Computed values

[vdW-DF2] sodium yttrium silver iodide Na2YAgI6 [No. 146]: calculated largest gap near E_F = 2.940 eV, calculated HOMO-LUMO gap = 2.940 eV
[HSE] YAgS2 [P-421m], neutral S vacancy, 32-atom cell: calculated largest gap near E_F = 2.397 eV, calculated HOMO-LUMO gap = 2.397 eV
[LDA+U] Ag2ZnSiO4 [No. 7], vanadium incorporated on the Si sublattice, substitution level 1/4: calculated largest gap near E_F = 0.648 eV, calculated HOMO-LUMO gap = 0.000 eV
[rVV10] SiS2 [No. 14], Pd incorporated on the Si sublattice (Pd_{Si}), substitution level 1/12: calculated largest gap near E_F = 1.228 eV, calculated HOMO-LUMO gap = 0.564 eV
[GGA-PBEsol] magnesium indium aluminum oxide MgInAlO4 [No. 8]: calculated largest gap near E_F = 2.364 eV, calculated HOMO-LUMO gap = 2.364 eV
[DD-RSH-CAM] magnesium zinc oxide MgZn5O6 [No. 6]: calculated largest gap near E_F = 4.340 eV, calculated HOMO-LUMO gap = 4.340 eV
[r²SCAN] SbSeO, Te incorporated on the Sb sublattice (Te_{Sb}) in a sheet, substitution level 1/10: calculated largest gap near E_F = 1.466 eV, calculated HOMO-LUMO gap = 0.000 eV
[HSE] lanthanum selenide LaSe2 [No. 28], P incorporated on the Se sublattice (P_{Se}) (site 1 of 4), substitution level 1/16: calculated largest gap near E_F = 0.378 eV, calculated HOMO-LUMO gap = 0.000 eV [expt.: LaSe2 (P21/c): band gap 1.06 eV (film, optical transmission)]
[HSE06+D3(BJ)] SiSe2 [P21/c], Re substituting for Si (site 2 of 2), 1 in 8 (remark: doubtful: this method may have relaxed the cell to another structure than the given one): calculated largest gap near E_F = 1.132 eV, calculated HOMO-LUMO gap = 1.132 eV, largest atomic spin magnetic moment = 0.580 Bohr magnetons [expt.: undoped SiSe2 (phase not stated): band gap 2.4 eV]
[HSE] magnesium cadmium zinc selenide MgCdZnSe3 [No. 186]: calculated largest gap near E_F = 2.123 eV, calculated HOMO-LUMO gap = 2.123 eV
[HSE] ZnPo [No. 216]: calculated largest gap near E_F = 0.473 eV, calculated HOMO-LUMO gap = 0.473 eV
[B1WC] ordered Mg0.75Hg0.25Se [No. 31], Zn incorporated on the Hg sublattice (Zn_{Hg}), substitution level 1/4: calculated largest gap near E_F = 2.612 eV, calculated HOMO-LUMO gap = 2.612 eV
[HSE] rubidium potassium silver phosphide RbKAgP [No. 38], Na incorporated on the Rb sublattice (Na_{Rb}), substitution level 1/8: calculated largest gap near E_F = 1.762 eV, calculated HOMO-LUMO gap = 1.762 eV
[DD-RSH-CAM] scandium indium aluminum nitride Sc3In2AlN6 [No. 164], neutral Al-on-In antisite defect (Al_{In}), supercell of 36 atoms: calculated largest gap near E_F = 2.936 eV, calculated HOMO-LUMO gap = 2.936 eV
[vdW-DF] Pb8S5SeTe2 [No. 10]: calculated largest gap near E_F = 0.451 eV, calculated HOMO-LUMO gap = 0.451 eV
[AM05] Pb5SnSSe5 [P1]: calculated largest gap near E_F = 0.352 eV, calculated HOMO-LUMO gap = 0.352 eV